Calculated properties

Q: What does DD-r2SCANH with spin-orbit coupling give for Cs2(IO3)I in R3m, No. 160?
A: The bandgap difference (lowest direct − fundamental, DD-r2SCANH) is 0.03 eV.

Q: What does r²SCAN give for β-PtO2 in Pnnm?
A: The heat of formation is -0.6 eV per atom.
When PtO2 (phase not stated) is measured, the formation enthalpy is -134 kJ/mol (298 K).

Task: estimate the r²SCAN result for the (100) surface of LaNi2Sb2 in P4/nmm.
Answer: CH4 adsorption energy ΔE_ads in the molecular state from r2SCAN -0.22 eV

Q: What does VASP (PBEsol) give for a crystal of GaAs grown at anion share 0.5 and a temperature of 875 °C, with magnesium doping of 10^16.6 per cm³?
A: The log10 hole carrier concentration (cm-3) is 16.72, the common logarithm of the compensating charge per cubic centimetre is 13.74 and the chemical-potential supersaturation is -0.938 eV.

Task: estimate the GGA-PBE result for a (1 1 0)-oriented BaZn surface in Pm-3m, No. 221.
Answer: WF 2.5 eV

Task: estimate the DFT code (r2SCAN) result for 10^20.47 cm⁻³ Ga-doped silicon grown at a temperature of 1200 °C (remark: in holes, at the solubility limit).
Answer: doping limit in cm⁻³ (log10) 20.51

Task: estimate the r2SCAN+rVV10 result for K4ZnP2 in R-3m, No. 166.
Answer: average volume per atom 33 Å^3/atom
In experiments on it, the volume is 34.53 Å³/atom (diffraction).

Task: estimate the DD-r2SCANH with spin-orbit coupling result for kieserite-type MgSeO4·H2O.
Answer: bandgap difference (lowest direct − fundamental, DD-r2SCANH) 0.00 eV

Task: estimate the r²SCAN result for ZnRh2Te2 in P3m1, No. 156.
Answer: theoretical density 8.26 g/cc, formation energy ΔE_cp relative to the most competing phases 257 meV per atom, atomisation energy per atom 3.58 eV per atom and electronic density of states at the Fermi level N(E_F) 0.73 per eV per atom

Q: What does r²SCAN give for TaMoN in P4/nmm, No. 129?
A: The average volume per atom is 12 Å^3/atom.
When TaMoN (P4/nmm) is measured, the volume is 12.34 Å³/atom (diffraction).

Task: estimate the G0W0@r2SCAN, before the exciton result for LaTaO2F4 in I4/m, No. 87.
Answer: calculated G₀W₀ quasiparticle gap (excitonic effects neglected) 5.71 eV

Task: estimate the HSE06 result for CoTaTe2 in P21/c.
Answer: calculated bandgap energy 0.1 eV

Task: estimate the r²SCAN result for AcAsO4 in P21/c.
Answer: net magnetic moment μ 0.0 Bohr magnetons per atom

Task: estimate the r²SCAN result for Cu8Sn2S9 in P1, No. 1.
Answer: heat of formation -0.4 eV per atom

Q: What does r²SCAN give for CsPd3Hg5 in P6/mmm, No. 191?
A: The theoretical density is 11.23 g/cc, the formation energy ΔE_cp relative to the most competing phases is -28 meV per atom, the atomisation energy per atom is 1.97 eV per atom and the electronic density of states at the Fermi level N(E_F) is 0.23 per eV per atom.

Task: estimate the DFT code (r2SCAN) result for CuGaSe2 (dopant: Cd, doping density: 10^20.1/cm³, growth: 950 °C at anion share 0.95 and Cu share 1).
Answer: chemical-potential supersaturation -0.216 eV